Simulation summary

According to GGA-PBEsol, MgY2NiAg (Cmmm) (+3% biaxial strain parallel to (100)) has a length of lattice vector a of 10.42 Å, a cell length b of 11.48 Å, a cell length c of 3.717 Å, a mass density of 5.508 g/cm3, a mean nearest-neighbour distance of 2.793 Å and a d_min(Ni–first shell) of 2.492 Å.
At the GGA-PBE level, NaNO2 (Imm2) (+1% uniaxial strain along [010]) shows a length of lattice vector a of 3.625 Å, a cell length b of 5.530 Å, a cell length c of 5.601 Å, a mass density of 2.041 g/cm3, a mean nearest-neighbour distance of 1.587 Å and a d_min(N–first shell) of 1.273 Å. Measurements on NaNO2 (Imm2) find a = 3.642, b = 5.375, c = 5.653 Å (diffraction, on the paper's own axes). Measurements on unstrained NaNO2 (body-centered orthorhombic, Imm2) find a density of 2.168 g/cm³.
At the rev-vdW-DF2 level, ordered W0.5Mo0.5Se0.75Te1.25 (P3m1) shows a length of lattice vector a of 3.444 Å, a cell length c of 27.42 Å, a mass density of 8.455 g/cm3, a mean nearest-neighbour distance of 2.658 Å, a d_min(Mo–first shell) of 2.562 Å and a d_max from Mo to its first coordination shell of 2.725 Å.
At the PBE+D3(BJ) level, ordered In0.5Ga0.5S0.5Se0.5 (P3m1) (+3% biaxial strain parallel to (0001)) shows a length of lattice vector a of 3.927 Å, a cell length c of 15.81 Å, a mass density of 4.647 g/cm3, a mean nearest-neighbour distance of 2.530 Å, a d_min(Se–first shell) of 2.520 Å and a d_max from Se to its first coordination shell of 2.634 Å.
At the GGA-PBEsol level, InGa2Al3Sb6 (Pm) shows a length of lattice vector a of 6.173 Å, a cell length b of 4.401 Å, a cell length c of 13.20 Å, a mass density of 4.936 g/cm3, a mean nearest-neighbour distance of 2.669 Å and a lattice angle β of the conventional cell of 90.01 degrees.
At the r²SCAN level, Cd2HgF6 (P-3m1) (+3% biaxial strain parallel to (0001)) shows a length of lattice vector a of 3.972 Å, a cell length c of 9.103 Å, a mass density of 7.200 g/cm3, a mean nearest-neighbour distance of 2.299 Å, a d_min(Cd–first shell) of 2.267 Å and a d_max from Cd to its first coordination shell of 2.400 Å.
At the rev-vdW-DF2 level, ordered W0.5Mo0.5Te2 (C2/m) (+1.6% [001] uniaxial strain) shows a length of lattice vector a of 28.75 Å, a cell length b of 3.525 Å, a cell length c of 6.223 Å, a mass density of 8.525 g/cm3, a mean nearest-neighbour distance of 2.734 Å and a d_min(Mo–first shell) of 2.732 Å.
According to GGA-PBE, MgHfTa2O8 (P2) has a length of lattice vector a of 4.806 Å, a cell length b of 5.762 Å, a cell length c of 5.131 Å, a mass density of 8.097 g/cm3, a mean nearest-neighbour distance of 1.970 Å and a lattice angle β of the conventional cell of 91.23 degrees.
According to rev-vdW-DF2, hexagonal Ge2Sb2Te5 has a length of lattice vector a of 4.269 Å, a cell length c of 17.16 Å, a mass density of 6.296 g/cm3, a mean nearest-neighbour distance of 2.993 Å, a d_min(Sb–first shell) of 3.005 Å and a d_max from Sb to its first coordination shell of 3.193 Å. In the lab, Ge2Sb2Te5 (P-3m1) shows a = 4.226, c = 17.281 Å (trigonal, single crystal) and a density of 6.35 g/cm³ (trigonal, single crystal, X-ray density).
At the rev-vdW-DF2 level, CdSnS2 (P4mm) shows a length of lattice vector a of 5.030 Å, a cell length c of 3.856 Å, a mass density of 5.025 g/cm3, a mean nearest-neighbour distance of 2.645 Å, a d_min(Cd–first shell) of 2.586 Å and a d_max from Cd to its first coordination shell of 2.586 Å.
At the GGA-PBEsol level, HfZrN2 (C2/m) (+0.8% biaxial strain in the (010) plane) shows a length of lattice vector a of 10.69 Å, a cell length b of 3.176 Å, a cell length c of 5.598 Å, a mass density of 10.57 g/cm3, a mean nearest-neighbour distance of 2.249 Å and a d_min(Zr–first shell) of 2.272 Å.
According to PBE+D3(BJ), AgAlOSe (Pmm2) (at 0.5 gigapascals) has a length of lattice vector a of 2.899 Å, a cell length b of 5.164 Å, a cell length c of 6.218 Å, a mass density of 4.100 g/cm3, a mean nearest-neighbour distance of 2.163 Å and a d_min(Ag–first shell) of 2.612 Å.